First-principles data

| Formula | Space group | Case | Method | Remark | Result | experimental value |
|---|---|---|---|---|---|---|
| In5As2Sb3 | Immm, no. 71 | - | SevenNet-0 (machine-learned potential) | without LO-TO splitting | maximum zone-center phonon frequency (no LO-TO splitting) 115 cm⁻¹ | - |
| Cu4As6N12O | I-43m | - | PBEsol | - | net spin moment 0.11 Bohr magnetons per atom | - |
| A15 Mo3Ge | Pm-3n | at 4.5 GPa | r²SCAN | - | mean atomic volume 14.8 Å3/atom | - |
| Mg2CaGe2 | I4/mmm, no. 139 | lattice parameters set to BaMg2Ge2 values | HSE06 | - | density of states within about 0.2 eV of the Fermi energy 0.217 states/eV per atom | - |
| D022 VPt3 | I4/mmm | -1% uniaxial strain along [001] | r²SCAN | - | density of states within about 0.2 eV of the Fermi energy 0.776 states/eV per atom; Fermi-surface average of v_F 3.884 10⁵ m/s; spin polarization around the Fermi energy 44.77 %; highest spin magnetic moment among all atomic sites 1.289 Bohr magnetons; total energy per atom referenced to zero strain 1.258 meV atom⁻¹; uniaxial stress σ (positive in tension) -2.527 GPa | unstrained VPt3 (phase not stated): ordered moment 1 μB (for V, 1.7 K, atomically ordered) |
| ZnB2O4 | I4/m | - | PBEsol | - | lowest optical phonon frequency at Γ (imaginary shown as negative) 148.0 cm⁻¹ | - |
| SnPd2SrP | I4mm, no. 107 | - | MS2 | - | calculated bandgap 0.00 eV | - |
| Mo4WNb2 | Fmm2, no. 42 | at p = 2 GPa | PET-OMat-S (machine-learned potential) | - | mean atomic volume 16.3 Å3/atom | - |
| Al5Pt2Co2Rh | P4/mmm, no. 123 | - | HSE06 | doubtful | lowest optical phonon frequency at Γ (imaginary shown as negative) 65.12 cm⁻¹ | - |
| Cu4BaAs2 | R-3m, no. 166 | - | r²SCAN | - | cell length a 4.191 angstrom; c-axis lattice parameter 24.72 angstrom; crystal density 7.172 g/cm^3; mean nearest-neighbor separation 2.567 angstrom; minimum distance from Cu to its nearest neighbors 2.432 angstrom; distance from Cu to its farthest first-shell neighbor 3.096 angstrom | a = 4.234, c = 24.475 Å (diffraction) |
| VPrOSe2 | C2/m, no. 12 | biaxially strained by -1% in the (001) plane | HSE06 | - | highest spin magnetic moment among all atomic sites 1.914 Bohr magnetons | - |
| Cu2CaCs2S4 | C2/m, no. 12 | - | PET-OMAD-S (machine-learned potential) | - | lowest optical phonon frequency at Γ (imaginary shown as negative) 44.21 cm⁻¹ | - |
| Sn3Au12Sb | Fmm2, no. 42 | - | r²SCAN | - | density of states within about 0.4 eV of the Fermi energy 0.258 states/eV per atom | - |
| PbFe2Mn4Si | P-4m2, no. 115 | - | PBEsol+DMFT | - | largest long-lived d-shell local moment in the paramagnetic state 2.991 Bohr magnetons; maximum equal-time d-shell moment 3.264 Bohr magnetons | - |
| L12 Pb3U | - | - | r²SCAN | not the ground state; doubtful: the cell isn't fully relaxed | net spin moment 0.70 Bohr magnetons per atom | - |
| GaRhNbLi | F-43m, no. 216 | - | r²SCAN0 | - | calculated lowest direct band-gap energy E_dir 2.332 eV | - |
| Sc4CGa2 | I4/mmm, no. 139 | - | LDA | - | density of states within about 0.2 eV of the Fermi energy 0.442 states/eV per atom | - |
| ZrPdPb | F-43m | on the lattice of TiPdPb | GW (G₀W₀@LDA) | - | calculated lowest direct band-gap energy E_dir 1.372 eV | - |
| WCuNi6 | P4/mmm | - | r²SCAN | - | formation energy per atom -0.03 eV per atom | - |
| PdRaCl6 | R-3m, no. 166 | - | HSE06 | - | mean atomic volume 27.4 Å3/atom | - |
| ZrS | P-62m | - | r²SCAN | - | formation energy per atom -1.59 eV per atom | - |
| Hf3Sc3Rh4In6 | Amm2 | - | LDA | doubtful: it includes the strain energy of another functional's geometry | formation energy per atom -0.66 eV per atom | - |
| CrSrF4 | I4/mcm, no. 140 | ferromagnetic order | PBEsol | - | mean atomic volume 14.5 Å3/atom | CrSrF4 (I4/mcm): volume 14.64 Å³/atom (diffraction) |
| FeMnGe | P6_3/mmc, no. 194 | at p = 6 GPa | PBEsol | - | dilatation ΔV/V -2.702 % | - |
| Pd4Pt3Fe4Mn | Pmmm, no. 47 | - | optB88-vdW | not the ground state | net spin moment 1.53 Bohr magnetons per atom | - |
| θ-tantalum mononitride | P-6m2, no. 187 | sheared by +4.5% between the [1-100] and [11-20] axes | HSE06 | - | density of states within about 0.2 eV of the Fermi energy 0.013 states/eV per atom; total energy per atom referenced to zero strain 17.07 meV atom⁻¹; stress in shear 11.71 GPa | - |
| BaBi2Nb2O9 | I4/mmm | - | DD-RSH-CAM | - | strong-absorption edge at α = 10 × 10⁴ cm⁻¹ 5.076 eV; optical reflectivity at a wavelength of 589 nm 15.47 %; RI at 589 nm 2.297; extinction coefficient at 589 nm 0.000; RI at 193 nm 3.348; extinction coefficient at 193 nm 1.061 | - |
| Al4InN2As3 | R3m, no. 160 | - | PET-OMat-S (machine-learned potential) | - | mean atomic volume 18.9 Å3/atom | - |
| AlPtV | P6_3/mmc, no. 194 | ferromagnetic order | optPBE-vdW | doubtful | net spin moment 0.14 Bohr magnetons per atom | - |
| Pt5Cr | Pm, no. 6 | lattice parameters set to CrAu5 values | PBEsol | - | density of states within about 0.4 eV of the Fermi energy 1.395 states/eV per atom; highest spin magnetic moment among all atomic sites 2.886 Bohr magnetons | - |
| Ni6Pd2CoFe3 | P4mm, no. 99 | - | TM | - | density of states within about 0.4 eV of the Fermi energy 0.762 states/eV per atom; spin polarization around the Fermi energy -56.36 %; highest spin magnetic moment among all atomic sites 3.024 Bohr magnetons | - |
| CuAgBa2Te2F2 | P-4m2, no. 115 | - | LDA | - | mean atomic volume 22.2 Å3/atom | - |